First-principles data

* CaO4Sr [No. 123]: DFT-HSE06 calculated electronic band gap 4.77 eV
* AlFe8Sc3 [No. 160]: DFT-r2SCAN enthalpy of formation -0.15 eV atom⁻¹
* MgZn3Se4 [I-42m]: DFT-r2SCAN density ρ 4.72 g/cm3, E_compound − E_competing phases 11 meV atom⁻¹, cohesive energy of the solid 3.02 eV atom⁻¹
* CrLaO6Te [No. 163]: DFT-HSE06 mean atomic volume 13.3 Å³ per atom
* Ge8SeTe7 [No. 160]: DFT-HSE06 calculated electronic band gap 0.62 eV
* BaO2Sr [No. 227]: DFT-r2SCAN magnetic moment 0.00 Bohr magnetons per atom
* BeTe2Zn [No. 122]: r2SCAN+rVV10 magnetic moment 0.00 Bohr magnetons per atom
* V2MnNi [Fm-3m]: DFT-r2SCAN bulk modulus B0 125 GPa
* BaSrBiSbO6 [R3]: DFT-HSE06 calculated electronic band gap 3.15 eV
* Ruddlesden–Popper O7Sr3Zr2 [No. 36]: DFT-r2SCAN magnetic moment 0.00 Bohr magnetons per atom
* Pd2Si [P-62m]: DFT-r2SCAN magnetic moment 0.00 Bohr magnetons per atom
* LiCrSi2O6 [C2/c]: r2SCAN+U mean atomic volume 10.2 Å³ per atom; vs lab value: volume 10.15 Å³/atom (335 K, diffraction)
* (01-1)-oriented Al13Mn2 surface [No. 2]: DFT-r2SCAN WF 4.18 eV
* cubic O3PbZr [No. 221]: DFT-HSE06 mean atomic volume 14.3 Å³ per atom; vs lab value: O3PbZr (Pbam): volume 14.25 Å³/atom (300 K, diffraction)
* 2H-CuFeO2 [P63/mmc]: DFT-r2SCAN largest local moment 3.86 μ_B, volume magnetization μ0M 0.00 T, energy advantage of parallel spin alignment over the best alternative arrangement -36 meV per magnetic atom; vs lab value: CuFeO2 (delafosite, R-3m): ordered moment 4.4 μB (for Fe); CuFeO2 (delafossite, rhombohedral, R-3m): saturation moment per atom 1.25 μB (powder, in a saturating field, 8 K, pulsed-field magnetization)
* (21-1)-oriented NaO3PbRb surface [No. 11]: r2SCAN+rVV10 valence band maximum below the vacuum level 4.58 eV
* O10S3Sb2 [No. 15]: derived from DFT (r2SCAN) band gap of the r2SCAN starting point for G0W0 4.12 eV
* AgO2Pt [No. 10]: DFT-HSE06 calculated electronic band gap 1.66 eV
* Ge2Ni6Y3 [No. 229]: DFT-r2SCAN enthalpy of formation -0.56 eV atom⁻¹
* Co3Ga16Sm4 [No. 123]: DFT-r2SCAN bulk modulus B0 94 GPa
* antiperovskite CInTi3 [No. 221], double counting: fixed, bands: pbesol, kelvin: 600: PBEsol+DMFT at 600 K with a fixed double counting proportion of states on the magnetic ions at the poorer edge of the DMFT band gap, defined as 0 if the gap is absent or set by a broad band 0.00 %
* Ni6SnTe2 [No. 119]: DFT-r2SCAN mean atomic volume 15.9 Å³ per atom
* (110)-oriented B2CCeRh2 surface [No. 139]: DFT-r2SCAN WF 3.43 eV
* O10Sr4Zr3 [No. 139]: DFT-r2SCAN mean atomic volume 14.8 Å³ per atom
* rock-salt HNa: the relaxation of a second structure type (r2SCAN+rVV10) DFT bandgap difference (zinc blende minus original structure) -0.38 eV, volume change on transformation to the zinc-blende structure 27.2 %
* (001)-oriented OsSb5Ti10 surface [No. 97]: DFT-r2SCAN specific surface energy 1.53 J/m2
* CuAl2-type FeGe2: DFT-PBEsol μ_0M (PBEsol) 0.00 T
* (111)-oriented InS3Y surface [No. 62]: DFT-r2SCAN (remark: perhaps lowered by a distortion) specific surface energy 0.65 J/m2
* V3O5 [P2/c]: DFT-HSE06 E (HSE06) 255 GPa, G_HSE06 98 GPa, B0 215.4 GPa; vs lab value: bulk modulus 269 GPa (single crystal, isothermal, linear PV fit, diamond anvil cell XRD)
* Cu4S4Ti [No. 121]: DFT-r2SCAN magnetic moment 0.00 Bohr magnetons per atom
* (101)-oriented GeHoNi surface [No. 62], no spin: DFT-r2SCAN specific surface energy 1.23 J/m2
* IrSbTe [No. 198]: G₀W₀@HSE06 with spin-orbit coupling E_inv (G0W0, negative for inverted bands) 1.76 eV